Computed values

At the HSE06 hybrid DFT level, Cu3Si [Cmmm] shows a density of states N(E) averaged over approximately EF ± 0.2 eV of 0.231 states/eV per atom and a Fermi-surface average of vF of 10.46 10⁵ m/s. According to r2SCAN+rVV10, Co3NPt [Pm-3m] (-2% biaxial strain in the (001) plane) has a density of states N(E) averaged over approximately EF ± 0.2 eV of 0.762 states/eV per atom, a spin polarisation in the vicinity of the Fermi level of -79.52 % and a largest local spin magnetic moment μ_spin of 1.808 Bohr magnetons. According to AM05, RuSiTa [Cmcm] (on the lattice of TaCoSi) has a density of states N(E) averaged over approximately EF ± 0.2 eV of 0.764 states/eV per atom. At the r2SCAN+rVV10 level, SnMoS4 [Cm] (+4.5% biaxial strain in the (100) plane, other dimensions held) shows a density of states N(E) averaged over approximately EF ± 0.2 eV of 0.283 states/eV per atom, an elastic strain energy of 38.29 meV atom⁻¹ and an average in-plane normal stress (+ tensile, − compressive) of 5.689 GPa. At the DFT (PBEsol) level, D019 Fe3Sn [P63/mmc] (-1.2% biaxial strain in the (0001) plane) shows a density of states N(E) averaged over approximately EF ± 0.2 eV of 0.612 states/eV per atom, a spin polarisation in the vicinity of the Fermi level of -16.85 %, a largest local spin magnetic moment μ_spin of 2.216 Bohr magnetons, an elastic strain energy of 2.895 meV atom⁻¹ and an average in-plane normal stress (+ tensile, − compressive) of -3.285 GPa. In experiments on unstrained Fe3Sn (P63/mmc), the ordered moment is 2.27 μB (single crystal, for Fe, 2 K, SQUID saturation magnetisation per Fe). At the HSE12+SOC level, HfPtNiZn [F-43m] shows a density of states N(E) averaged over approximately EF ± 0.2 eV of 0.412 states/eV per atom and a Fermi-surface average of vF of 6.707 10⁵ m/s. At the optB88-vdW level, AgZrSe2 [P-3m1] shows a density of states N(E) averaged over approximately EF ± 0.2 eV of 0.482 states/eV per atom, a Fermi-surface average of vF of 4.451 10⁵ m/s, a Hill-averaged shear modulus GH of 21.95 GPa, an isotropic Young's modulus in the Voigt–Reuss–Hill (VRH) scheme of 59.77 GPa, an elastic modulus C11 of 106.8 GPa and an elastic modulus C12 of 52.27 GPa. According to optB88-vdW, Ag3Ga [Pm-3m] has a density of states N(E) averaged over approximately EF ± 0.2 eV of 0.337 states/eV per atom and a Fermi-surface average of vF of 10.59 10⁵ m/s.